{"formula": "(110) CdSbO₂Cl surface", "sg": "No. 11", "case": "thickness t = 13.2 Å", "xc": "DFT (LDA)", "calculated lowest direct bandgap [eV]": 2.407}
{"formula": "Cd3Zn2S5", "sg": "Imm2", "case": "(100) surface, 5.9 Å film", "xc": "DFT-HSE06", "calculated lowest direct bandgap [eV]": 2.945}
{"formula": "ordered Hf₀.₆Ti₀.₄S₂", "sg": "No. 12", "case": "atomically thin sheet, 1 monolayer", "xc": "HSE06+D3(BJ)", "calculated lowest direct bandgap [eV]": 1.375}
{"formula": "MgMoO₄ (magnesium molybdate)", "sg": "No. 15", "xc": "HSE06+D3", "calculated lowest direct bandgap [eV]": 4.673, "experiment": "MgMoO4 (C2/m): optical gap 4.97 eV (the energy at which the edge's Urbach tails converge, from 100 to 500 K, by optical absorption, on a single crystal)"}
{"formula": "(100) RbO₄I surface", "sg": "No. 88", "case": "thickness t = 9.0 Å", "xc": "DFT-HSE06", "remark": "doubtful: two programs disagree under PBEsol", "calculated lowest direct bandgap [eV]": 4.149}
{"formula": "BaCaCdPAs", "sg": "Cmc21", "case": "(100) surface, 8.7 Å film", "xc": "SCAN", "calculated lowest direct bandgap [eV]": 1.069}
{"formula": "(100) ScAgTe₂ surface", "sg": "No. 113", "case": "thickness t = 13.4 Å", "xc": "DFT-HSE06", "calculated lowest direct bandgap [eV]": 1.161}
{"formula": "(112̄0) ordered Cd₀.₇₅Hg₀.₂₅S₀.₅Se₀.₅ surface", "sg": "No. 160", "case": "thickness t = 8.4 Å", "xc": "DFT (LDA)", "calculated lowest direct bandgap [eV]": 1.165}